Simulation summary

[DFT-PBE] CrWO6 in Cmm2, [010]–[001] shear strain: +3.6% (remark: doubtful): directionally averaged hole effective mass (harmonic mean) = 1.872 mₑ
[AM05] PdPt8Fe7 in Cmmm: theoretical bandgap energy = 0.00 eV
[PET-OMat-S (machine-learned potential)] TiHf2GeSi4 in Pm, +2.4% strain applied along the [010] axis: total energy per atom referenced to zero strain = 3.337 meV/atom, uniaxial stress (tension positive) = 2.617 GPa
[DFT (r2SCAN)] Li2MgMn3O8 in R-3m, +2.4% uniaxial strain along [0001], other dimensions held: theoretical bandgap energy = 1.98 eV
[mBJ] In5ScN6 in Cm: electron effective mass m* = 0.20 mₑ
[HSE06@PBE] SbNbO4 in P-1, same cell size and shape as AsNbO4: theoretical Eg (direct) = 3.865 eV [experiment: unstrained SbNbO4 (Pna21): band gap 3.1 eV (powder, diffuse reflectance)]
[rev-vdW-DF2] NbTaAsP in Imm2, [001]–[010] shear strain: +4.5%: total energy per atom referenced to zero strain = 11.14 meV/atom, shearing stress = 4.787 GPa
[DFT (r2SCAN)] Al3As2Sb in P3m1: directionally averaged hole effective mass (harmonic mean) = 0.300 mₑ
[DFT-PBE] manganese sulfide in I-4m2: largest local magnetic moment (spin contribution) = 3.927 μB [experiment: MnS (α, Fm-3m): ordered moment 5 μB (for Mn, 4.2 K)]
[rev-vdW-DF2] ZnPbO2 in P4mm: electron effective mass m* = 0.72 mₑ
[hybrid DFT (HSE06)] vanadium(III) oxychloride in Pmmn, ε_biax = -2.4% in the (001) plane: largest local magnetic moment (spin contribution) = 1.875 μB [experiment: VOCl (Pmmn): ordered moment 1.3 μB (for V, roughly, at 2 K, by neutron diffraction, on a powder)]
[DFT-PBE] bismuth tantalate in Cmmm: formation energy = -2.10 eV atom⁻¹
[DFT-PBE] TiZrH4 in C2/m, ε_biax = -3% in the (001) plane: theoretical bandgap energy = 0.00 eV
[DFT-PBE] SnSi11 in Cm, +3% biaxial (001) strain at constant perpendicular cell length: theoretical bandgap energy = 0.33 eV
[DFT-PBEsol] WMoSi4 in C2/m, -2% uniaxial strain along [100]: total energy per atom referenced to zero strain = 8.765 meV/atom, uniaxial stress (tension positive) = -10.53 GPa
[DFT-PBE] VTaAsP in Imm2: electronic density of states near the Fermi level (within about 0.2 eV) = 0.341 states/eV per atom, mean Fermi speed = 2.599 10⁵ m/s
[DFT-PBEsol] Ga5Cd in P-6m2: average volume per atom = 18.5 Å³/atom
[HSE06@PBE] wurtzite gallium nitride, +1.5% biaxial (0001) strain at constant perpendicular cell length: theoretical bandgap energy = 2.96 eV [experiment: unstrained GaN (P63mc): band gap 3.45 eV (298 K, direct)]
[PET-MAD-S 1.6 (machine-learned potential)] tantalum diselenide, freestanding sheet, uniaxial strain εyy = +2%, y in-plane and ⊥ shortest lattice vector: total energy per atom referenced to zero strain = 3.043 meV/atom, uniaxial stress (tension positive) = 1.382 N/m
[DFT (LDA)] alpha-tungsten carbide, ε_biax = -4.5% in the (0001) plane: electronic density of states near the Fermi level (within about 0.2 eV) = 0.140 states/eV per atom
[vdW-DF-cx] GaCu2BSe4 in I-4: theoretical Eg (direct) = 0.966 eV
[DFT-PBE] Hf2VNbO8 in Pmm2 (remark: doubtful: it includes the strain energy of another functional's geometry): formation energy = -2.93 eV atom⁻¹
[DFT (r2SCAN)] AlNbTiC in P-3m1, -3% strain applied along the [0001] axis: electronic density of states near the Fermi level (within about 0.4 eV) = 0.344 states/eV per atom, total energy per atom referenced to zero strain = 10.48 meV/atom, uniaxial stress (tension positive) = -7.774 GPa
[revTPSS] Ta2GaC MAX phase in P63/mmc: average volume per atom = 14.0 Å³/atom